GGA-PBEsol gives RuRhCo2 in Cmmm (+0.8% biaxial strain in the (001) plane) a net magnetization of 0.49 Bohr magnetons per atom.
DFT-LDA gives Ge8Si7C in Cm (at p = 2 GPa) a lattice constant a of 12.49 Å, a unit-cell parameter b of 3.777 Å, a c of 13.11 Å, a volumetric mass density of 4.307 g cm⁻³, a ⟨dNN⟩ of 2.249 Å and a min. Ge–1NN distance of 2.023 Å.
HSE predicts that Sr3VMnO8 in R3m has a largest single-site spin moment (m_max) of 1.783 μ_B.
PBEsol+D3(BJ) predicts that InGa3TeSe3 in P3m1 (-1.6% biaxial strain in the (0001) plane) has a conduction-band effective mass of 0.10 m_0.
r²SCAN gives MgAg2VF7 in Imma a largest single-site spin moment (m_max) of 1.860 μ_B.
GGA-PBEsol predicts that Ag5CuSn2 in Pm (under uniaxial strain of -1% in the [001] direction) has a lattice constant a of 5.068 Å, a unit-cell parameter b of 4.718 Å, a c of 5.831 Å, a volumetric mass density of 10.01 g cm⁻³, a ⟨dNN⟩ of 2.847 Å and a min. Ag–1NN distance of 2.812 Å.
r2SCAN+D3(BJ) gives AuSbSe2 in P4mm (remark: doubtful) a density of electronic states g(E) within roughly 0.2 eV on either side of the Fermi level of 0.254 states/eV per atom.
MACE-MPA-0 (machine-learned potential) predicts that Mn6IrPd in P-6m2 has a C44 of 57.47 GPa, a Poisson's ratio (Hill) of 0.017, a polycrystalline longitudinal sound velocity of 3.934 km/s, a transverse elastic wave velocity in the polycrystal of 2.757 km/s and an elastic-constant Debye temperature TD of 384.0 K.
GGA-PBEsol predicts that CrTiHfN3 in Imm2 (+1% equibiaxial strain in (001)) has a net magnetization of 0.34 Bohr magnetons per atom.
GGA-PBE gives γ-CsPbI3 in Pnma a volumetric mass density of 4.929 g cm⁻³, a ⟨dNN⟩ of 3.367 Å, a lattice constant a of 10.90 Å, a unit-cell parameter b of 4.893 Å, a c of 18.20 Å and a first-shell ⟨d⟩ at the I site of 3.289 Å. In experiments on it, a = 8.864, b = 12.484, c = 8.578 Å (295 K, diffraction, on the paper's own axes).
GGA-PBEsol predicts that ScIn2GaO6 in R3 has an enthalpy of formation of -2.16 eV/atom.
GGA-PBEsol gives Ni5FeSn2 in Amm2 (at 15 GPa) a density of electronic states g(E) within roughly 0.2 eV on either side of the Fermi level of 0.730 states/eV per atom, a spin polarization near EF of -36.62 % and a largest single-site spin moment (m_max) of 2.147 μ_B.
PET-OMAD-S (machine-learned potential) predicts that HfZrTi2S8 in C2/m has a bulk modulus of 45 GPa.
PET-OMat-S (machine-learned potential) gives Co2NiSi6 in I4/mmm (-1.2% equibiaxial strain in (001)) a frequency of the lowest Γ-point optical mode (negative values denote imaginary frequencies) of 140.1 1/cm.
RPBE+SOC predicts that NaMoS3 in Pm-3m (at p = 1.5 GPa) has a calculated Eg of 0.00 eV.
GGA-PBE predicts that BaPt5 in P6/mmm (under biaxial strain of -1.5% in the (0001) plane, other dimensions fixed) has a calculated Eg of 0.00 eV.
r²SCAN predicts that AlGaN2 in P3m1 has a calculated minimum direct band gap of 3.213 eV.
GGA-PBE gives rhombohedral BaTiO3 a frequency of the lowest Γ-point optical mode (negative values denote imaginary frequencies) of 157.3 1/cm, a direction-averaged optical dielectric constant of 5.513, a n∞ (orientational average) of 2.348 and a ne − no of -0.146. Experimentally, BaTiO3 (P4mm) has an electronic permittivity of 5.4 and a refractive index of 2.39 (single crystal, wavelength not explicitly stated). Experimentally, BaTiO3 (tetragonal, P4mm) has a size of the birefringence of 0.055 (single crystal, 298 K, negative, n_c - n_a = -0.055).
PET-OMat-S (machine-learned potential) gives PtNi3SiGe3 in Pm an enthalpy of formation of -0.37 eV/atom.
GGA-PBEsol predicts that ScAl3C3 in P63/mmc (-0.5% uniaxial strain along [0001]) has a lattice constant a of 3.347 Å, a c of 16.56 Å, a volumetric mass density of 3.347 g cm⁻³, a ⟨dNN⟩ of 2.057 Å, a min. C–1NN distance of 1.932 Å and a distance from C to its farthest first-shell neighbor of 2.057 Å. Experimentally, unstrained ScAl3C3 (P63/mmc) has a = 3.355, c = 16.776 Å.
GGA-PBE predicts that Hf5ZrN6 in P-6m2 (-2.4% equibiaxial strain in (11-20)) has a density of electronic states g(E) within roughly 0.4 eV on either side of the Fermi level of 0.223 states/eV per atom and an average in-plane stress (tensile positive) of -15.30 GPa.
DFT-LDA predicts that TaWCo3Cu in R3m has a lattice constant a of 4.687 Å, a c of 11.23 Å, a volumetric mass density of 14.11 g cm⁻³ and a ⟨dNN⟩ of 2.431 Å.
PET-MAD-S 1.6+D3(BJ) (machine-learned potential) gives Rb2BrI in P4/mmm a C44 of 8.41 GPa.
GGA-PBEsol predicts that MoC2 in P6222 has an enthalpy of formation of 1.13 eV/atom.
HSE06@PBE gives PbZrO3 in P4mm a calculated Eg of 3.20 eV.
SCAN predicts that RbFeF4 in P4/mmm has a largest single-site spin moment (m_max) of 4.198 μ_B.
r²SCAN gives a nanosheet of Ge2PBr an IP of 5.55 eV.
SevenNet-l3i5 (machine-learned potential) gives Ba2SrSn3O9 in P-3m1 a polycrystalline shear modulus in the Voigt-Reuss-Hill approximation of 88.52 GPa, a VRH Young's modulus of 219.4 GPa, a Poisson's ratio (Hill) of 0.239, a polycrystalline longitudinal sound velocity of 6.245 km/s, a transverse elastic wave velocity in the polycrystal of 3.657 km/s and an elastic-constant Debye temperature TD of 495.9 K.
CHGNet 0.3.0 (machine-learned potential) gives CrO2 in P42nm (remark: not the ground state) a V/N of 10.1 Å³/atom. In experiments on CrO2 (P42/mnm), the volume is 9.50 Å³/atom (diffraction).
MS2 predicts that As in Pm-3m has a Fermi velocity averaged over the Fermi surface of 16.40 10⁵ m/s.
GGA-PBE gives Mo6SbSe8 in R-3 an enthalpy of formation of -0.44 eV/atom.
HSE06@PBE gives a sheet of PbCl2 a calculated Eg of 4.00 eV.